Task: estimate the PET-OMAD-S (machine-learned potential) result for Pt7Cu [Fm-3m] (+2% uniaxial strain along [111]).
Answer: volume 15 Å³/atom
As measured, unstrained Pt7Cu (Fm-3m) has a volume of 14.77 Å³/atom (diffraction).

Q: What does evGW@r2SCAN give for pyrite-type GeN2 (-1% strain applied along the [111] axis)?
A: The calculated band gap is 4.5 eV.

Task: estimate the DFT-PBEsol result for Li3Hg2In3Se8 [P-4, tetragonal] (remark: doubtful).
Answer: mean electronic relative permittivity 7.414 and long-wavelength refractive index (mean over directions) 2.723

Task: estimate the r2SCAN+D3(BJ) result for Ti2ZrSeTe5 [P3m1, trigonal] (remark: doubtful).
Answer: lattice constant c 19.68 Å

Task: estimate the DFT-PBEsol result for Pd3Co [P63/mmc] (+1.5% biaxial strain in the (0001) plane).
Answer: strain normal to the (0001) plane -1.306 %

Q: What does PET-MAD-S 1.6 (machine-learned potential) give for ordered Hf0.5Ti0.5Zn2Al3 [I-42m, tetragonal] (remark: without LO-TO splitting)?
A: The top optical phonon is 367 cm-1.

Task: estimate the DFT-r2SCAN result for La4Ir3Sn [Pmm2] (at 3 GPa).
Answer: volume 25 Å³/atom

Q: What does DFT-PBEsol give for AuAg [P4/nmm, tetragonal] (remark: doubtful)?
A: The mean Fermi velocity is 10.29 10⁵ m/s.

Task: estimate the mBEEF result for Ta3W4 [I4/mmm, tetragonal].
Answer: density of states within about 0.2 eV of the Fermi level 0.574 states/eV per atom

Q: What does DFT-HSE06 give for CoAg7 [Fm-3m] (on the lattice of CoPd7)?
A: The density of states within about 0.2 eV of the Fermi level is 0.232 states/eV per atom, the spin polarisation near the Fermi level is 0.03 % and the largest spin moment on one atom is 2.046 μB.

Task: estimate the r2SCAN+D3(BJ) result for Ne [Im-3m] (at 2 GPa).
Answer: calculated smallest direct gap 13.67 eV
As measured, Ne (solid, Fm-3m) at ambient pressure has a band gap of 21.6 eV.

Task: estimate the N12 result for Zr2VAg [P4/mmm] (remark: without LO-TO splitting).
Answer: top optical phonon 254 cm-1

Task: estimate the DFT-r2SCAN result for YSi3 [Cmcm] (at 2 GPa).
Answer: lattice constant a 3.810 Å, lattice constant b 20.86 Å, lattice constant c 3.753 Å, density 3.855 g/cm³, mean distance to the nearest neighbour 2.478 Å and mean distance from the Si site to its first shell of neighbours 2.658 Å

Task: estimate the DFT-PBEsol result for V3Mn4Si [R-3m, rhombohedral] (+1% strain applied along the [1-100] axis).
Answer: density of states within about 0.2 eV of the Fermi level 0.594 states/eV per atom, spin polarisation near the Fermi level -43.06 %, largest spin moment on one atom 0.526 μB, energy relative to the unstrained cell 1.026 meV/atom and uniaxial stress, positive in tension 3.165 GPa

Task: estimate the PET-OMAD-S (machine-learned potential) result for Ti8W [I4/mmm, tetragonal] (remark: without LO-TO splitting).
Answer: top optical phonon 237 cm-1

Task: estimate the DFT-PBEsol result for Ta2Ir12AlGa [I4/mmm] (on the lattice of Ta2Co12AlGa).
Answer: density of states within about 0.4 eV of the Fermi level 0.496 states/eV per atom